InAlP2 (space group P-4m2) was studied in PBE, where its electron effective mass m* equals 0.16 m_0.
Within PBE+D3(BJ), a two-dimensional crystal of SnS2 (two layers, parallel, S over Sn) is found to have a bilayer binding energy of 0.284 J/m².
Hf3Zr3O2 (space group P321) (1 + 1 superlattice) was studied in revTPSS, where its electronic DOS in a window of about ±0.4 eV centered on the Fermi energy equals 0.597 states/eV per atom.
hcp Cd (space group P63/mmc) was studied in PBE (remark: doubtful), where its resistivity–mean free path product in the basal plane equals 11.31 10⁻¹⁶ Ω m².
Within rigid-ion Morse (force field), BaSrTi2O6 (space group Pmm2) (2 + 2 superlattice) (remark: doubtful) is found to have a volume per atom of 12.5 A^3/atom.
A sheet of Al2GeI2 was studied in PBE+D3(BJ), where its lattice parameter along the a axis equals 3.877 Å, its average distance from each atom to its closest neighbor equals 2.743 Å and its vertical height h between the lowest and highest atoms equals 6.492 Å.
In the lab, Ti3Ga (P63/mmc) shows a = 5.742, c = 4.635 Å (diffraction). D019 Ti3Ga was studied in PBEsol, where its lattice parameter along the a axis equals 5.617 Å, its unit cell dimension c equals 4.588 Å, its volumetric mass density equals 5.651 g/cc, its average distance from each atom to its closest neighbor equals 2.760 Å and its average bond length from Ga to its 12 closest atoms equals 2.799 Å.
KLiTaNbO6 (space group R3) (2 + 2 superlattice) was studied in SevenNet-l3i5 (machine-learned potential), where its enthalpy of formation equals -2.53 eV/atom.
Within HSE06@PBE, a two-dimensional crystal of PtO2 (two layers, parallel, O over a deeper O) is found to have a calculated smallest valence-to-conduction band gap at the same k-point of 3.549 eV.
PbSiSnGe (space group Pm) (1 + 1 superlattice) was studied in TPSS, where its electronic DOS in a window of about ±0.4 eV centered on the Fermi energy equals 0.202 states/eV per atom.
Within PBEsol, HfGeZr2O8 (space group P1) (1 + 1 superlattice) is found to have an electron effective mass m* of 2.95 m_0.
In the lab, Cd0.5Zn0.5S0.5Se0.5 (wurtzite, P63mc) shows a band gap of 2.43 eV (film, 300 K, optical transmission). Within HSE06, CdZnSSe (space group R3m) is found to have a calculated VBM–CBM gap of 1.59 eV.
Within PBE, a two-dimensional crystal of NiBr2 (two layers, parallel, Br over a deeper Br) is found to have an ionisation energy of 5.89 eV.
A two-dimensional crystal of MoSeTe was studied in HSE06, where its calculated VBM–CBM gap equals 1.86 eV.
In experiments on GaP (F-43m), the shear modulus is 55.3 GPa (isotropic average of measured elastic constants), the Young's modulus is 142 GPa, the C11 is 140.5 GPa (zinc blende, 300 K), the C12 is 62 GPa, the C44 is 71.2 GPa and the Poisson's ratio is 0.31 (single crystal). 3C-GaP was studied in PBE, where its isotropic shear modulus μ (Hill approximation) equals 51.20 GPa, its aggregate Young's modulus Y (VRH) equals 125.6 GPa, its elastic stiffness c11 equals 125.0 GPa, its elastic stiffness c12 equals 52.34 GPa, its elastic stiffness c44 equals 64.43 GPa and its ν (Hill average) equals 0.227.
Within TPSS, K2Cu2MnCdS4 (space group P-4m2) (1 + 1 superlattice) is found to have a calculated VBM–CBM gap of 0.58 eV.
Within r2SCAN, VSnS4 (space group P2/m) is found to have a calculated VBM–CBM gap of 0.00 eV.
A two-dimensional crystal of Sb2Se2Te (two layers, parallel, Se over Te) was studied in PBE+D3(BJ), where its ionisation energy equals 5.07 eV.
Within PBE, MgCdZn2O4 (space group Pm) (1 + 1 superlattice) (remark: doubtful: it includes the strain energy of another functional's geometry) is found to have an enthalpy of formation of -1.53 eV/atom.
Within WC, CsSnClI2 (space group P4/mmm) (remark: doubtful: the gap is so narrow that the bands may be inverted) is found to have an electron effective mass m* of 0.06 m_0.
NaAgIn2Se4 (space group I-4) (1 + 1 superlattice) was studied in LDA, where its calculated VBM–CBM gap equals 0.57 eV.
Within PET-OMAD-S (machine-learned potential), Be2YNbSiGe (space group P3m1) (1 + 1 superlattice) is found to have a B0 of 125 GPa.
A two-dimensional crystal of TaS2 (two layers, parallel, S over a deeper S) was studied in LDA (VWN), where its electronic DOS in a window of about ±0.2 eV centered on the Fermi energy equals 0.500 states/eV per atom.
A sheet of MoTe2 (two layers, turned 180°, Te over Te) was studied in LDA, where its conduction band minimum below the vacuum level equals 4.03 eV.
MgLaScO4 (space group I4mm) (1 + 1 superlattice) was studied in r2SCAN, where its volumetric mass density equals 5.265 g/cc, its average distance from each atom to its closest neighbor equals 1.982 Å, its lattice parameter along the a axis equals 3.809 Å, its unit cell dimension c equals 11.83 Å, its average bond length from La to its 9 closest atoms equals 2.634 Å and its average bond length from Sc to its 9 closest atoms equals 2.506 Å.
Within rigid-ion Morse (force field), TiSnO4 (space group P-42_1m) (2 + 2 superlattice) is found to have a volume per atom of 11.2 A^3/atom.
Sn2SiGeC4 (space group P3m1) (1 + 1 superlattice) was studied in GLLB-SC, where its directionally averaged hole effective mass (harmonic mean) equals 0.376 m_0.
Within PBE, KLiClI (space group R3m) is found to have a volumetric mass density of 2.867 g/cc, an average distance from each atom to its closest neighbor of 2.983 Å, a lattice parameter along the a axis of 4.359 Å, a unit cell dimension c of 22.01 Å and an average bond length from K to its 6 closest atoms of 3.311 Å.
Within PBE+D3(BJ), HfSn3S8 (space group Cm) is found to have an average bond length from S to its 3 closest atoms of 2.574 Å.
Within r2SCAN, HfZr2MoC2N2 (space group Pm) (2 + 2 superlattice) is found to have a volume per atom of 12.4 A^3/atom.
Within PBE+D3(BJ), a two-dimensional crystal of InGaSe2 (two layers, parallel, Se over In) is found to have a bilayer binding energy of 0.298 J/m².
Mg2TeSe (space group P4/nmm) (4 + 4 superlattice) was studied in PBEsol, where its enthalpy of formation equals -1.06 eV/atom.